TaWMo2Si8 (space group Cmm2) (under 1.5 GPa) was studied in DFT (PBEsol), where its cell volume per atom equals 13.5 Å3/atom.

GeSb2Se4 (space group R3m) was studied in rev-vdW-DF2, where its cell volume per atom equals 26.1 Å3/atom.

Within WC, Ru (under 2 GPa) is found to have a cell volume per atom of 13.4 Å3/atom. When Ru (P63/mmc) at ambient pressure is measured, the volume is 13.55 Å³/atom (diffraction).

HfNb2N3 (space group P-3m1) was studied in DFT (PBEsol), where its cell volume per atom equals 10.8 Å3/atom.

Within RPBE, SrAl2HfO6 (space group R32) (under 3 GPa) is found to have a cell volume per atom of 10.5 Å3/atom.

Within DFT (PBE), CrVO4 (space group P-42_1m) (+1.2% isotropic strain within the (100) plane) is found to have a cell volume per atom of 10.0 Å3/atom. As measured, unstrained CrVO4 (Cmcm) has a volume of 11.38 Å³/atom (diffraction).

Within PET-OMat-S (machine-learned potential), TaMoCo4Ni2 (space group Amm2) (+1.6% isotropic strain within the (010) plane) is found to have a cell volume per atom of 12.1 Å3/atom.

Zr2SiPb (space group Pmn21) (-3% uniaxial strain along [010]) was studied in DFT (PBEsol), where its cell volume per atom equals 20.5 Å3/atom.

Within rev-vdW-DF2, CdHg2ZnTe4 (space group Pmm2) (+1.2% uniaxial strain along [001]) is found to have a cell volume per atom of 34.8 Å3/atom.

orthorhombic LiMgN was studied in DFT (PBEsol), where its cell volume per atom equals 10.3 Å3/atom.

ZrWS3Te (space group P3m1) was studied in PBE+D3(BJ), where its cell volume per atom equals 20.5 Å3/atom.

Rb4GeS4 (space group P-43m) (-1.5% isotropic strain within the (001) plane) was studied in DFT (PBEsol), where its cell volume per atom equals 30.7 Å3/atom.